First-principles data

At the PBEsol level, CoAg [P-3m1] shows a cell length a of 2.679 Å and a cell length c of 17.69 Å.
At the HSE06 level, P replacing O (next to 2 Al and 2 Mg) in calcium titanate-type magnesium aluminium oxide (substituted fraction x = 1/40) shows a cell length a of 2.774 Å, a b lattice parameter of 9.233 Å, a cell length c of 9.554 Å, an avg. dopant–NN distance (4 neighbors) of 2.249 Å and a ΔV/V (per-atom volumes) of 2.994 %.
According to PBEsol, P replacing O (next to 4 Gd) in gadolinium titanate [Fd-3m] (substituted fraction x = 1/28) has a cell length a of 10.36 Å, an avg. dopant–NN distance (4 neighbors) of 2.614 Å and a ΔV/V (per-atom volumes) of 6.898 %.
At the HSE06 level, Si replacing Mg in wolframite-type magnesium molybdate (substituted fraction x = 1/4) shows a cell length a of 4.566 Å, a b lattice parameter of 5.621 Å, a cell length c of 4.878 Å, an avg. dopant–NN distance (6 neighbors) of 1.863 Å and a ΔV/V (per-atom volumes) of -3.852 %.
In the lab, LaTiO3 (Pnma) shows a = 5.633, b = 5.617, c = 7.915 Å (orthorhombic perovskite, 300 K, Pbnm setting, x-ray diffraction, on the paper's own axes). At the r2SCAN level, orthorhombic lanthanum titanium trioxide shows a cell length a of 5.593 Å, a b lattice parameter of 7.902 Å and a cell length c of 5.558 Å.
At the r2SCAN level, Hf3NbCo8 [R3m] shows a cell length a of 4.853 Å and a cell length c of 23.75 Å.
According to r2SCAN, Fe replacing Al (site 1 of 3) in Pt2NiAl3 [P-4m2] (substituted fraction x = 1/12) has a cell length a of 4.067 Å, a cell length c of 5.966 Å, an avg. dopant–NN distance (4 neighbors) of 2.526 Å and a ΔV/V (per-atom volumes) of -0.063 %.
According to r2SCAN, SrSnGeO5 [C2/c] has a cell length a of 6.917 Å, a b lattice parameter of 9.322 Å and a cell length c of 7.319 Å.
At the r2SCAN level, Pd3In [Pm-3m] shows a cell length a of 4.006 Å.
According to r2SCAN, Sb replacing Hg in CdHgTe2 [P3m1] (substituted fraction x = 1/9) has a cell length a of 4.662 Å, a cell length c of 7.658 Å, an avg. dopant–NN distance (4 neighbors) of 3.041 Å and a ΔV/V (per-atom volumes) of 1.802 %.
At the PBEsol level, Br replacing Cl in Ba3Tm2O5Cl2 [I4/mmm] (substituted fraction x = 1/4) shows a cell length a of 4.340 Å, a cell length c of 24.86 Å, an avg. dopant–NN distance (14 neighbors) of 3.492 Å and a ΔV/V (per-atom volumes) of 1.233 %.
At the PBEsol level, BiTeS [C2/m] shows a cell length a of 14.78 Å, a b lattice parameter of 4.262 Å, a mass density of 6.916 g/cm³, an angle between the a and c axes of the conventional cell of 93.26 deg and a shortest interatomic distance d_min of 2.691 Å.